{"compound": "Mg4InGaAs2N8", "space_group": "Pm", "method": "DFT-HSE06", "calculated smallest direct gap [eV]": 3.301}
{"compound": "Be4CdTe5", "space_group": "I-4m2", "method": "HISS", "calculated smallest direct gap [eV]": 2.730, "hole mass (harmonic mean over directions) [m_e]": 0.336, "shear modulus (Hill average) [GPa]": 35.44, "Young's modulus (Hill average) [GPa]": 88.40, "elastic constant C11 [GPa]": 110.4, "elastic constant C12 [GPa]": 20.44}
{"compound": "Hf2HgI2Br2", "space_group": "C2/m", "method": "DFT (LDA)", "calculated smallest direct gap [eV]": 0.543}
{"compound": "ZrIrP", "space_group": "F-43m", "method": "DFT-HSE06", "calculated smallest direct gap [eV]": 1.586}
{"compound": "ordered Sn0.5Ge0.5Se2", "space_group": "C2", "system": "-3% uniaxial strain along [100]", "method": "DFT-HSE06", "calculated smallest direct gap [eV]": 2.424, "energy relative to the unstrained cell [meV/atom]": 1.212, "uniaxial stress, positive in tension [GPa]": -0.419}
{"compound": "RbPBr6", "space_group": "C2/m", "system": "+1.5% biaxial strain in the (001) plane", "method": "DFT-HSE06", "calculated smallest direct gap [eV]": 1.739, "energy relative to the unstrained cell [meV/atom]": 0.291, "mean in-plane stress, positive in tension [GPa]": 0.071}
{"compound": "CdZnSi2As4", "space_group": "I-4", "system": "+1% biaxial strain in the (100) plane", "method": "WC", "calculated smallest direct gap [eV]": 0.684}
{"compound": "famatinite-type Cu3AsSe4", "system": "+1.6% uniaxial strain along [001]", "method": "HISS", "remark": "doubtful", "calculated smallest direct gap [eV]": 0.943, "observed": "unstrained Cu3AsSe4 (I-42m): band gap = 0.88 eV (298 K)"}
{"compound": "SnHfO4", "space_group": "Pmmm", "method": "DFT-r2SCAN", "calculated smallest direct gap [eV]": 2.745}
{"compound": "SrZrF6 (strontium hexafluorozirconate)", "space_group": "Fm-3m", "method": "evGW0@r²SCAN", "calculated smallest direct gap [eV]": 11.41}
{"compound": "SnS2 (tin(IV) sulfide)", "space_group": "R-3m", "system": "+1.5% uniaxial strain along [1-100]", "method": "PBEsol0", "calculated smallest direct gap [eV]": 3.088, "observed": "unstrained SnS2 (P-3m1): smallest direct gap = 2.88 eV (optical measurement)"}
{"compound": "Mg2Si (magnesium silicide)", "space_group": "Fm-3m", "system": "+2% uniaxial strain along [111]", "method": "r²SCAN0", "calculated smallest direct gap [eV]": 3.292, "observed": "unstrained Mg2Si (Fm-3m): smallest direct gap = 2.17 eV"}
{"compound": "RbSr2TaO5", "space_group": "Immm", "system": "on the lattice of RbBa2TaO5", "method": "DFT-HSE06", "calculated smallest direct gap [eV]": 4.723}
{"compound": "TiO3", "space_group": "Cmcm", "method": "HSE06+D3(BJ)", "calculated smallest direct gap [eV]": 3.933}
{"compound": "epsilon-indium monoselenide", "system": "at 2 GPa", "method": "HSEsol", "calculated smallest direct gap [eV]": 1.070, "observed": "InSe (P-6m2) at ambient pressure: band gap = 1.31 eV (4 K, near-band-edge photoluminescence peak)"}
{"compound": "SrBe2P2", "space_group": "P-3m1", "method": "HSEsol", "calculated smallest direct gap [eV]": 1.699}
{"compound": "PtZnC4N4", "space_group": "P42/mcm", "method": "N12-SX", "calculated smallest direct gap [eV]": 5.385}
{"compound": "Pb6HgSe7", "space_group": "I4/mmm", "method": "DFT-HSE06", "calculated smallest direct gap [eV]": 0.905}
{"compound": "Cu2GaScTe4", "space_group": "I-4", "method": "evGW@r²SCAN", "calculated smallest direct gap [eV]": 1.886}
{"compound": "CaAl2Se4", "space_group": "I-4", "method": "DFT-HSE06", "calculated smallest direct gap [eV]": 4.043, "hole mass (harmonic mean over directions) [m_e]": 1.009, "shear modulus (Hill average) [GPa]": 11.89, "Young's modulus (Hill average) [GPa]": 30.67, "elastic constant C11 [GPa]": 67.76, "elastic constant C12 [GPa]": 18.69}
{"compound": "Ga3BP4", "space_group": "P-4m2", "system": "+2.25% biaxial strain in the (001) plane", "method": "QSGW", "calculated smallest direct gap [eV]": 1.714}
{"compound": "GeO (germanium(II) oxide)", "space_group": "P213", "method": "DFT-HSE06", "calculated smallest direct gap [eV]": 3.638}
{"compound": "NaHS (sodium bisulfide)", "space_group": "P21/m", "method": "DD-RSH-CAM", "calculated smallest direct gap [eV]": 5.629}
{"compound": "stannite-type Cu2CdGeTe4", "method": "PBE0", "calculated smallest direct gap [eV]": 1.268}